DFT results

compound	symmetry	system	method	volume per atom [Å³ per atom]	measured
Li₂SnO₃	Cmc2₁	-	rigid-ion Morse (force field)	12	-
rock salt ZnO	Fm3̄m	-0.5% uniaxial strain along [111]	r2SCAN meta-GGA	10	unstrained ZnO (P63mc): volume = 11.90 Å³/atom (293 K, diffraction)